Crystal, Symmetry, Case, measured, Method, Remark, Result
Ca₂ZnSn, Fm3̄m, -, -, HSE06, -, atomic volume 27.2 A^3/atom
Sc₂SiO, R3̄m, -, -, LAK, -, DOS near EF (about ±0.2 eV) 0.480 states/eV per atom; mean carrier speed at the Fermi energy 4.387 10⁵ m/s
Nb₂WCo₄Ag, Pmmm, "ε_[100] = +3%, uniaxial", -, r2SCAN, -, a 3.840 Å; unit-cell parameter b 3.785 Å; cell parameter along the c axis 7.427 Å; mass density 10.97 g cm⁻³; ⟨dNN⟩ 2.581 Å; d_min(Co–first shell) 2.518 Å
Ca₂Au₄Zn₃Ga, P4̄m2, -, -, MS-B86bl, doubtful, DOS near EF (about ±0.2 eV) 0.409 states/eV per atom
LiLaPd, P6̄2m, -, -, PBEsol, -, E_f -0.51 eV/atom
NbIr₂Co, P4/mmm, -, -, RPA@r2SCAN, doubtful: it includes the strain energy of another functional's geometry, E_f -0.46 eV/atom
Mn₂CoGa, P4/mmm, -, -, MS-B86bl, -, E_f -0.24 eV/atom
Ge₄SnSe₂Te₃, R3̄m, -, -, PET-OMat-S (machine-learned potential), -, bulk modulus B 45 GPa
Mn₂IrIn, F4̄3m, -, -, LDA (VWN), -, net magnetization 0.27 Bohr magnetons per atom
In₄NP₂Sb, P3m1, "P3m1 site ordering, fraction of unlike pairs = 30%", -, PBEsol, -, E_f 0.06 eV/atom
LT-TiPtGe, -, "ε_[110] = +1.5%, uniaxial", -, TASK, doubtful, electron band mass 0.57 m_0
Co₂Ni₉As, P4/mmm, "-2.4% biaxial strain parallel to (001), zero out-of-plane strain", -, v2-sregTM, -, net magnetization 0.68 Bohr magnetons per atom
InGa₄N₂As₃, R3m, -, -, vdW-DF3-opt2, doubtful: it includes the strain energy of another functional's geometry, E_f -0.04 eV/atom
zirconium digermanide, P6/mmm, -, -, PET-OMAD-S (machine-learned potential), -, ΔE (vs. P6222 phase) 427.8 meV/atom
C₁₇H₁₅NO₄, P1, pressurized to 1.5 GPa, "C17H15NO4 (P1): a = 6.472, b = 7.728, c = 7.996 Å (single crystal, 293.15 K, single-crystal X-ray diffraction, on the paper's own axes)", HSE06+D3, -, a 5.960 Å; unit-cell parameter b 7.437 Å; cell parameter along the c axis 7.699 Å; mass density 1.543 g cm⁻³; ⟨dNN⟩ 1.120 Å; d_min(O–first shell) 0.973 Å
La₃RhAl₃Sn₂, P6̄2m, -, -, PET-MAD-S 1.6 (machine-learned potential), -, elastic stiffness c44 53.99 GPa; Poisson's ratio from the Hill-averaged bulk and shear moduli 0.253; longitudinal sound speed in the polycrystalline material 4.240 km s⁻¹; transverse sound velocity vt of the polycrystalline aggregate 2.437 km s⁻¹; θD from elastic constants 276.3 K
MoFe₃, Pmmn, -, -, PBEsol, -, spectral reflectance at 589 nm 66.93 %; index of refraction at 589 nm 4.415; Im(ñ) at 589 nm 4.907; index of refraction at 193 nm 0.805; Im(ñ) at 193 nm 2.546
TiMnTe₄, C2/m, +1.6% biaxial strain parallel to (100), -, rev-vdW-DF2, -, net magnetization 0.51 Bohr magnetons per atom
LaNiPd₃In, R3m, -, -, PET-OMat-S (machine-learned potential), -, bulk modulus B 110 GPa
C3H5NTe2, P-1, -, -, HSE06+D3(BJ), -, bulk modulus B 10 GPa
Zn₂InBi₂, I4/mmm, -, -, r2SCAN-L, -, atomic volume 27.2 A^3/atom
MgZrTe₂, P6₃/mmc, -, -, TM, -, calculated Eg^dir 0.579 eV
ordered AlAs₀.₄Sb₀.₆, R3̄m, "ε_[0001] = +1%, uniaxial", -, r2SCAN, -, "DOS near EF (about ±0.2 eV) 0.354 states/eV per atom; ΔE vs. the undeformed cell 0.712 meV/atom; σ (uniaxial, tension positive) 0.955 GPa"
Mn₃Ga₄, Immm, -, -, SevenNet-l3i5 (machine-learned potential), -, atomic volume 14.6 A^3/atom